Computed values

Q: What does GGA-PBE give for a two-dimensional structure of HfS2Se2Zr (+0.75% in-plane biaxial strain)?
A: The mean distance to the nearest neighbour is 2.610 Å, the height between the outermost atoms is 3.216 Å, the shortest distance from Zr to its first shell of neighbours is 2.586 Å and the longest distance from Zr to its first shell of neighbours is 2.713 Å.

Task: estimate the HSE result for MnTe [F-43m] (at 3 GPa).
Answer: net magnetic moment 2.50 μB per atom

Task: estimate the GGA-PBE result for AlFeO6Sb2 [C2/m] (remark: doubtful).
Answer: net magnetic moment 0.24 μB per atom

Experimentally, BH8NaO7 (P-1) has a volume of 8.69 Å³/atom (diffraction).
Task: estimate the MACE-MPA-0+D3(BJ) (machine-learned potential) result for BH8NaO7 [P-1].
Answer: volume 8.7 Å³ per atom

Q: What does SCAN give for CNNbTa [P3m1] (uniaxial ε_[0001] = +2.4%, ε_⊥ = 0)?
A: The computed band gap is 0.00 eV.

Task: estimate the MS2 result for Nb2Cd3As4 [P-43m].
Answer: density of states within about 0.2 eV of the Fermi level 0.685 states/eV per atom

When In3Y (Pm-3m) is measured, the volume is 24.33 Å³/atom (diffraction).
Q: What does r²SCAN give for AuCu3-type In3Y?
A: The volume is 24.6 Å³ per atom.

Measurements on unstrained BN (hexagonal layered, P63/mmc) find a band gap of 6.08 eV (two-photon excitation spectroscopy).
Q: What does GW (G₀W₀@PBE) give for w-BN (biaxially strained by -0.8% in the (11-20) plane)?
A: The computed band gap is 6.68 eV.

Task: estimate the HSE result for RbSSeTi [Pmm2] (lattice fixed to that of KTiSSe).
Answer: net magnetic moment 0.25 μB per atom

Task: estimate the r²SCAN result for Al2LuS6Sc [P21/c].
Answer: density 3.858 g/cm³, mean distance to the nearest neighbour 2.358 Å, lattice constant a 9.511 Å, lattice constant b 6.480 Å, lattice constant c 6.627 Å and β of the conventional cell 100.7 °

Q: What does GGA-PBE give for AgBiO2 [C2/m] (remark: doubtful: it includes the strain energy of another functional's geometry)?
A: The formation energy is -0.72 eV per atom.

Q: What does GGA-PBEsol give for ordered Cd0.5Zn0.5Te [R3m] ([1-100], [11-20] shear strain component = +3.38%)?
A: The hole mass (harmonic mean over directions) is 0.166 m_e, the energy relative to the unstrained cell is 2.195 meV/atom and the shear stress is 0.671 GPa.